Mn4WTi5 (#123) (at a pressure of 4 GPa) was studied in r2SCAN, where its unit-cell edge length a equals 2.953 Å, its cell parameter along the c axis equals 15.28 Å, its crystallographic density Dx equals 8.012 g/cm3, its average distance from each atom to its closest neighbor equals 2.551 Å, its smallest first-neighbour distance of titanium equals 2.500 Å and its maximum distance from Ti to its first-shell neighbors equals 2.953 Å. Within r2SCAN+D3(BJ), Ga2InSb3As6 (#156) is found to have a unit-cell edge length a of 4.006 Å, a cell parameter along the c axis of 24.73 Å, a crystallographic density Dx of 5.163 g/cm3 and an average distance from each atom to its closest neighbor of 2.576 Å. Within HSE06, Ag2CO3 (P21/m) (+2% uniaxial strain along [001]) is found to have a unit-cell edge length a of 3.387 Å, a unit cell dimension b of 9.661 Å, a cell parameter along the c axis of 5.076 Å, a crystallographic density Dx of 5.575 g/cm3, an average distance from each atom to its closest neighbor of 1.589 Å and a smallest first-neighbour distance of silver of 2.198 Å. Experimentally, Ag2CO3 (P21/m) has a = 4.852, b = 9.553, c = 3.255 Å (diffraction structure refinement, on the paper's own axes). Experimentally, unstrained Ag2CO3 (P21/m) has a density of 6.08 g/cm³ (298 K). Within r2SCAN, Ta2Ag2Se5S (#8) (+2% uniaxial deformation along [010]) is found to have a unit-cell edge length a of 14.64 Å, a unit cell dimension b of 3.586 Å, a cell parameter along the c axis of 8.090 Å, a crystallographic density Dx of 7.856 g/cm3, an average distance from each atom to its closest neighbor of 2.591 Å and a smallest first-neighbour distance of sulfur of 2.555 Å.